DFT results

Within r2SCAN+rVV10, indium [Fddd, #70] is found to have a ΔH_f of 0.00 eV per atom.
Ti2FeIn2 [I4/mmm, #139] was studied in r2SCAN, where its mean atomic volume equals 18.3 Å3/atom.
Pt5Au4 [I4/mmm, #139] was studied in r2SCAN, where its K_0 equals 214 GPa.
Within r2SCAN, Mo2GaN [P63/mmc, #194] is found to have a density of 9.04 g/cm3, an E_hull (compound itself excluded from the hull) of 192 meV per atom, a cohesive energy E_c of 4.93 eV per atom and a Fermi-level density of states of 0.82 per eV per atom.
The (011) surface of BaNi2P4 [Immm, #71] (non-spin-polarized) was studied in r2SCAN, where its E_vac − E_F equals 2.61 eV.
Within r2SCAN+D4, Ta6Nb4O22BrF3 [P1, #1] is found to have a magnetic moment of 0.00 μ_B/atom.
GdFeSc30Te16Se32 [Fmm2, #42] was studied in r2SCAN+rVV10, where its shear modulus of elasticity equals 31 GPa and its Young's modulus (Y) equals 77 GPa.
Within r2SCAN, Ca2Re3O12 [C2/c, #15] is found to have a K_0 of 45 GPa.
In the lab, NaNbO3 (Pbcm) shows a band gap of 3.4 eV (approximate typical value). Within HSE06, P-phase sodium niobate is found to have a theoretical energy band gap of 3.87 eV.
The (110) surface of GeSi7C8 [F-43m, #216] was studied in band alignment in G0W0 (on r2SCAN's bands), where its G₀W₀ ionization energy (IE) of the lowest-energy facet equals 7.07 eV and its depth of the G0W0 quasiparticle conduction band edge below the vacuum level equals 4.44 eV.
Within r2SCAN+rVV10, CuHg2AlSe4 [I-4, #82] is found to have a density of 6.75 g/cm3, an E_hull (compound itself excluded from the hull) of 7 meV per atom and a cohesive energy E_c of 3.01 eV per atom.
When NdTaO4 (M-type fergusonite, I2/a, C2/c) is measured, the electronic permittivity is 4.57 (ceramic, 300 K, infrared reflectivity fit). NdTaO4 [P21/c] was studied in r2SCAN, where its ε_elec from r2SCAN equals 4.66.